We ran DFT-r2SCAN on Pu3LiK4O12 (Im-3m) and found that its formation energy from the elements is -2.49 eV/atom.
We ran r2SCAN+rVV10 on InAgSeS (Cc) and found that its second-order elastic constant C44 is 19.2 GPa, its second-order elastic constant C55 is 18.6 GPa, its second-order elastic constant C66 is 7.7 GPa, its second-order elastic constant C15 is -4.1 GPa, its second-order elastic constant C25 is -0.4 GPa and its second-order elastic constant C35 is -3.3 GPa.
Experiment gives Y1.5In0.5O3 (alloy, Ia-3) a band gap of 4.7 eV (film, UV-vis transmission). When Y3InO6 (Cmc21) is calculated with DFT-r2SCAN, the E_g (r2SCAN, no SOC) is 3.05 eV.
We ran DFT-r2SCAN on W2ErLiO8 (P2/c) and found that its second-order elastic constant C44 is 27.6 GPa, its second-order elastic constant C55 is 42.7 GPa, its second-order elastic constant C66 is 59.0 GPa, its second-order elastic constant C15 is -7.0 GPa, its second-order elastic constant C25 is 34.7 GPa and its second-order elastic constant C35 is -0.7 GPa.
We ran DFT-r2SCAN on HfZrPt (Pnma) and found that its 400–700 nm absorption cross section per volume of a sphere in water in the small-particle limit is 14 μm²/μm³ and its 700–1350 nm absorption cross section per volume of a sphere in water in the small-particle limit is 5.1 μm²/μm³.
When Rh2Co2YB4 (P4_2mc) is calculated with DFT-r2SCAN, the occupation n_4d per Y atom is 2.0, the yttrium 4d band centre (filled states only, Fermi level at zero) is -3.56 eV, the occupation n_3d per Co atom is 7.8, the cobalt 3d band centre (filled states only, Fermi level at zero) is -2.38 eV, the occupation n_4d per Rh atom is 8.1 and the rhodium 4d band centre (filled states only, Fermi level at zero) is -3.93 eV.
When ScRbO2 (P6_3/mmc) is calculated with r2SCAN shifted to the HSE06 gap, the long-wavelength refractive index is 1.89, the high-frequency dielectric constant is 3.57, the real part of the complex refractive index at 589 nm is 1.92, the birefringence in the long-wavelength limit is 0.073, the birefringence value (Δn) at λ = 589 nm is 0.078 and the Abbe value is 40.
When olivine Mn2GeS4 is calculated with DFT-r2SCAN, the AFM–PM transition temperature T_N is 118 K, the mean-field ordering temperature is 196 K, the Weiss temperature θ_W is -310 K, the total magnon bandwidth W_mag is 30 meV and the spin-wave velocity v_sw (maximum) is 7.2 km/s.
We ran r2SCAN+rVV10 on Sn2OF2 (C2/m) and found that its formation energy from the elements is -1.97 eV/atom.
When Al19CrO30 (P1) is calculated with r2SCAN+U, the electron density-of-states effective mass is 8.6 m_0, the electron effective density of states (Nc) at 300 K is 6.3e+20 per cm³, the energy difference from the first conduction band to the next with the same spin is 0.03 eV, the energy separation to the opposite-spin conduction band minimum is 0.47 eV, the effective mass (holes) is 18 m_0 and the hole DOS effective mass is 5.8 m_0.
We ran DFT-HSE06 on InAsF6 (R-3) and found that its calculated lowest direct bandgap is 4.95 eV and its bandgap calculated with spin–orbit coupling (SOC) is 4.77 eV.
When Li2BaHfCl8 (C2/m) is calculated with r2SCAN+rVV10, the hole effective mass along a is 0.43 m_0 and the hole effective mass along the b axis is 32 m_0.
When Pt4PdMgAs (P4/mmm) is calculated with DFT-r2SCAN, the principal component of the electric field gradient at the magnesium site is -0.30 ×10²¹ V/m², the magnesium electric field gradient (EFG) asymmetry parameter is 0.00, the abs(C_Q) for Mg is 1.45 MHz, the highest Mg NQR frequency is 0.434 MHz, the principal component of the electric field gradient at the arsenic site is 3.64 ×10²¹ V/m² and the arsenic electric field gradient (EFG) asymmetry parameter is 0.00.
We ran DFT-r2SCAN on NaMnC3N3 (R-3) and found that its m_h (∥ ab) is 3.1 m_0 and its effective hole mass along the crystallographic c axis is 1.9 m_0.
When Sr2Ca3Ag4 (P21/c) is calculated with DFT-r2SCAN, the ω_p is 2.81 eV, the v_F,rms is 4.00 ×10⁵ m/s, the λ × ρ_0 is 26.4 ×10⁻¹⁶ Ω m², the ħω_p,min is 2.59 eV, the Drude plasma energy (maximum over directions) is 3.00 eV and the resistivity × MFP along the best axis is 23.6 ×10⁻¹⁶ Ω m².
When Fr2TeSe8 (P-1) is calculated with r2SCAN+rVV10, the occupation n_5s per Te atom is 2.0, the band center ε_5s − E_VBM of occupied Te states is -11.04 eV, the occupation n_5p per Te atom is 3.8, the band center ε_5p − E_VBM of occupied Te states is -3.10 eV, the occupation n_4p per Se atom is 4.3 and the band center ε_4p − E_VBM of occupied Se states is -3.62 eV.